{"formula": "Ru2CoPtSi8", "sg": "P2/m", "xc": "LDA", "volume [Å³/atom]": 14.3}
{"formula": "CuAu-ordered Ga2AsSb", "sg": "P-4m2", "xc": "PBEsol", "remark": "doubtful: the k-mesh, or the interpolation on it, may be too coarse", "shear modulus (Hill average) [GPa]": 32.09, "Young's modulus (Hill average) [GPa]": 81.31, "elastic constant C11 [GPa]": 100.8, "elastic constant C12 [GPa]": 31.16, "Poisson's ratio (Hill average)": 0.267, "Vickers hardness (empirical estimate) [GPa]": 4.845}
{"formula": "InScN2", "sg": "P3m1", "case": "under uniaxial strain of +2% in the [1-100] direction", "xc": "rev-vdW-DF2", "calculated smallest direct gap [eV]": 1.253}
{"formula": "CdHgMn2S4", "sg": "P3m1", "case": "lattice parameters set to CdHgZn2S4 values", "xc": "optB88-vdW", "largest spin moment on one atom [μB]": 4.608}
{"formula": "GaSe (gallium selenide)", "case": "sheet", "xc": "r2SCAN", "lattice constant a [Å]": 3.768, "mean distance to the nearest neighbour [Å]": 2.452, "height between the outermost atoms [Å]": 4.754}
{"formula": "ZrTi2", "sg": "I4/mmm", "xc": "PBEsol", "calculated band gap [eV]": 0.00}
{"formula": "InAl3O6", "sg": "Cm", "xc": "HSE06@PBE", "calculated band gap [eV]": 4.25}
{"formula": "Sr2LaNbO6", "sg": "Pmm2", "xc": "PBEsol", "lowest optical phonon at the zone centre (negative if imaginary) [cm⁻¹]": -51.88}
{"formula": "Ba2HfZrO6", "sg": "P4/mmm", "xc": "MACE-MPA-0 (machine-learned potential)", "volume [Å³/atom]": 15.1}
{"formula": "InBNP", "sg": "P3m1", "case": "under 12 GPa pressure", "xc": "PBE+D3", "volume [Å³/atom]": 12.9}
{"formula": "Sn3ZnO4", "sg": "P-1", "xc": "PBE+D3(BJ)", "volume [Å³/atom]": 17.3}
{"formula": "TaNbN2", "sg": "Pmma", "case": "under uniaxial strain of +1% in the [010] direction", "xc": "r2SCAN", "volume [Å³/atom]": 10.7}
{"formula": "BaSrVO4", "sg": "Pna21", "xc": "PBE+U", "formation energy [eV/atom]": -2.98}
{"formula": "Ta3Nb4Ru7", "sg": "P4mm", "xc": "PET-OMat-S (machine-learned potential)", "elastic constant C44 [GPa]": 62.24}
{"formula": "rutile titanium dioxide", "case": "under uniaxial strain of -1.6% in the [001] direction", "xc": "r2SCANh", "calculated band gap [eV]": 3.06, "measured": "unstrained TiO2 (rutile, P42/mnm): band gap = 3.03 eV"}
{"formula": "Sr3SiS", "sg": "P3m1", "case": "under 4 GPa pressure", "xc": "r2SCAN", "volume [Å³/atom]": 29.4}
{"formula": "tetragonal barium titanate", "sg": "P4mm", "case": "-2% biaxial strain parallel to (001)", "xc": "PBEsol", "remark": "without LO-TO splitting", "highest zone-center phonon frequency [cm-1]": 555, "measured": "unstrained BaTiO3 (P4mm): highest zone-centre phonon = 515 cm⁻¹ (single crystal, Raman)"}
{"formula": "Cu5NiSn2", "sg": "Amm2", "xc": "LDA", "volume [Å³/atom]": 13.1}
{"formula": "W2Zr2S5Se3", "sg": "P3m1", "case": "lattice parameters set to W2Mo2S5Se3 values", "xc": "PBE+D3(BJ)", "density of states within about 0.4 eV of the Fermi level [states/eV per atom]": 0.286}
{"formula": "Hg2AsI", "sg": "R3m", "xc": "SevenNet-0 (machine-learned potential)", "volume [Å³/atom]": 36.2}
{"formula": "MgZnO2", "sg": "P3m1", "xc": "LDA+U", "volume [Å³/atom]": 11.5}
{"formula": "LiAgMn2O4", "sg": "P2/m", "xc": "PBE", "density [g/cm³]": 5.365, "mean distance to the nearest neighbour [Å]": 2.005, "lattice constant a [Å]": 5.560, "lattice constant b [Å]": 2.857, "lattice constant c [Å]": 6.148, "β of the conventional cell [°]": 113.8}
{"formula": "Pb2ZrTiO6 (PZT 50/50)", "sg": "I4/m", "xc": "optB86b-vdW", "remark": "doubtful: it includes the strain energy of another functional's geometry", "formation energy [eV/atom]": -2.63}
{"formula": "Mg2Cd2ZnHgTe6", "sg": "P1", "case": "C2 order with 75% unlike pairs", "xc": "r2SCAN+D4", "remark": "doubtful: it includes the strain energy of another functional's geometry", "energy relative to the C2 order with 50% unlike pairs [meV/atom]": 0.953}
{"formula": "Mg4ZnS5", "sg": "C2/m", "xc": "PBE", "mean distance from the S site to its 6 nearest neighbours [Å]": 2.601}
{"formula": "CaGaGeH", "sg": "P3m1", "case": "+2% biaxial strain in the (0001) plane", "xc": "HSE06@PBE", "calculated smallest direct gap [eV]": 0.890}
{"formula": "HgZn2S2Se", "sg": "P3m1", "xc": "PBE", "formation energy [eV/atom]": -0.52}
{"formula": "Ag3PO3", "sg": "R3c", "xc": "PBEsol", "hole mass (harmonic mean over directions) [m_e]": 0.604}
{"formula": "KF", "sg": "Fm-3m", "case": "-2% uniaxial strain along [001]", "xc": "PBE+D3(BJ)", "lowest optical phonon at the zone centre (negative if imaginary) [cm⁻¹]": 175.8, "mean electronic relative permittivity": 1.994, "long-wavelength refractive index (mean over directions)": 1.412, "birefringence (extraordinary less ordinary index)": 0.004, "measured": "unstrained KF (Fm-3m): electronic permittivity = 1.85; unstrained KF (cubic, Fm-3m): refractive index = 1.352"}
{"formula": "Heusler TiNi2Al", "xc": "PET-OMat-S (machine-learned potential)", "shear modulus (Hill average) [GPa]": 61.07, "Young's modulus (Hill average) [GPa]": 162.9, "elastic constant C11 [GPa]": 204.9, "elastic constant C12 [GPa]": 142.9, "elastic constant C44 [GPa]": 95.92, "Poisson's ratio (Hill average)": 0.334, "measured": "TiNi2Al (phase not stated): Young's modulus = 262.3 GPa (reaction phase in brazed joint, nanoindentation)"}
{"formula": "MgSn5O6", "sg": "Cm", "xc": "MACE-MPA-0+D3(BJ) (machine-learned potential)", "remark": "without LO-TO splitting", "highest zone-center phonon frequency [cm-1]": 526}
{"formula": "CdIn2Se4 (cadmium indium selenide)", "sg": "P-42m", "case": "under uniaxial strain of -2.4% in the [100] direction", "xc": "PBEsol", "remark": "doubtful", "static dielectric constant": 11.8}